Within PBE, ordered Ta1.5Nb0.5O5 [Pm, no. 6] (ε_[001] = +1.5%, uniaxial) is found to have a longest distance from O to its first shell of neighbours of 2.226 Å and a mean transverse strain of -0.435 %. Within SCAN, TiVO3 [R3c] is found to have a calculated band gap of 0.5 eV. Within HSE06, BaCaHfTiO6 [I-4] (at 10 GPa) is found to have a calculated band gap of 4.6 eV. Within PBEsol, ordered Cd0.5Zn0.5Te [P-4m2, no. 115] is found to have a shear modulus (Hill average) of 18.52 GPa, a Young's modulus (Hill average) of 49.01 GPa, an elastic constant C11 of 74.92 GPa, an elastic constant C12 of 24.41 GPa and an elastic constant C13 of 38.62 GPa. Within PET-OMat-S (machine-learned potential), HfVO4 [Cmmm, no. 65] (at a pressure of 4 GPa) is found to have a volume of 11 Å³ per atom. Sr2HfSnO6 [P4/mmm, no. 123] was studied in PBE, where its density equals 6.725 g/cm³, its mean distance to the nearest neighbour equals 2.226 Å, its lattice constant a equals 4.135 Å, its lattice constant c equals 8.211 Å and its mean distance from the Sn site to its 4 nearest neighbours equals 2.056 Å. Within LDA, YIn2N3 [Immm, no. 71] (keeping the YSc2N3 lattice) is found to have a calculated smallest direct gap of 1.002 eV. ordered Ga1.5Al0.5O3 [Cm, no. 8] (at a pressure of 12 GPa) was studied in PBE0@PBE, where its calculated smallest direct gap equals 5.753 eV. Experimentally, Ga1.5Al0.5O3 (alloy, monoclinic beta, C2/m) has a band gap of 5.15 eV (film, XPS energy loss onset).